At the DFT (PBE) level, hexagonal ordered Al3Si0.5Ge0.5 (P-6m2) (under uniaxial strain of -1.5% in the [1-100] direction) shows a unit cell dimension a of 5.637 angstrom, a unit-cell edge length c of 4.776 angstrom, a ρ of 3.277 g/cc, an average nearest-neighbor distance of 2.800 angstrom, a smallest first-neighbour distance of germanium of 2.803 angstrom and a d_max from Ge to its first coordination shell of 2.911 angstrom.
Measurements on Be2CsBO3F2 (R32) at ambient pressure find a = 4.439, c = 21.125 Å (single crystal). According to r2SCAN meta-GGA, rhombohedral Be2CsBO3F2 (R32) (under 5 GPa pressure) has a unit cell dimension a of 4.442 angstrom, a unit-cell edge length c of 19.38 angstrom, a ρ of 3.727 g/cc, an average nearest-neighbor distance of 1.594 angstrom and an average Cs-site bond length (6 nearest neighbors) of 2.825 angstrom.
At the DFT (PBE) level, Cs3AuTe (P63/mmc) (at 1 GPa) shows a theoretical bandgap of 1.82 eV.
At the MACE-MPA-0 (machine-learned potential) level, orthorhombic MoW2O9 (Cmmm) (+1.6% (100) biaxial strain) shows an E(ε) − E(0) of 10.10 meV/atom and a ⟨σ∥⟩ (tension positive) of 6.284 GPa.
According to PET-OMAD-S (machine-learned potential), trigonal In2NP (P3m1) (remark: without LO-TO splitting) has a highest-frequency Γ mode without LO–TO splitting of 480 cm^-1.
In experiments on GaCuO2 (rhombohedral delafossite, R-3m), the highest zone-centre phonon is 729 cm⁻¹ (Raman spectroscopy). According to PET-OMAD-S (machine-learned potential), 2H-GaCuO2 (P6_3/mmc) (remark: without LO-TO splitting) has a highest-frequency Γ mode without LO–TO splitting of 744 cm^-1.
According to PBE+D3(BJ), a 2D slab of SnSSe (+4.8% equibiaxial in-plane strain) has an E(ε) − E(0) of 42.93 meV/atom and an average in-plane stress σ2D (+ tensile, − compressive) of 3.210 N/m.
According to SevenNet-l3i5 (machine-learned potential), NbReB (Fmmm) (+3% uniaxial strain along [001]) has an E(ε) − E(0) of 8.938 meV/atom and a uniaxial stress (tension positive) of 7.561 GPa.